compound	space group	case	theory	remark	result	measured
Hf3Sc5In	Imm2	-	r2SCAN+SOC	doubtful: it includes the strain energy of another functional's geometry	energy of mixing from Sc8In and Hf8In in the I4/mmm structure 49.97 meV/atom	-
BaPtGe3	I4mm, tetragonal	-	r2SCAN	-	density of states within about 0.2 eV of the Fermi level 0.344 states/eV per atom; Drude plasma energy (mean over directions) 4.653 eV; Drude plasma energy (in the basal plane) 4.955 eV; Drude plasma energy (along c) 3.980 eV; resistivity times mean free path, ρλ (mean over directions) 18.37 10⁻¹⁶ Ω m²; resistivity times mean free path, ρλ (in the basal plane) 16.89 10⁻¹⁶ Ω m²	-
orthorhombic tridymite (silicon dioxide)	C2221, orthorhombic	-2% uniaxial strain along [001]	HSE06	-	volume 15.1 Å³ per atom	unstrained SiO2 (C2221): volume 15.08 Å³/atom (diffraction)
GeSi6C	R3m, rhombohedral	+2.4% uniaxial strain along [1-100], other dimensions held	HSE06	-	energy relative to the unstrained cell 6.084 meV/atom; uniaxial stress, positive in tension 4.436 GPa	-
YRh2NiB	P4/mmm	-	r2SCAN	-	formation energy -0.75 eV per atom	-
In3Al2P2Sb3	R3m, rhombohedral	-3% biaxial strain in the (0001) plane	SevenNet-0 (machine-learned potential)	without LO-TO splitting	highest zone-center phonon frequency 410 cm⁻¹	-
Fr2MoCuI6	Fm-3m, cubic	at 1.5 GPa	PBEsol+SOC	not the ground state	net magnetic moment 0.30 μB per atom	-
NbVO5	Pmn21, orthorhombic	+1.6% biaxial strain in the (001) plane	r2SCAN	-	volume 13.4 Å³ per atom	-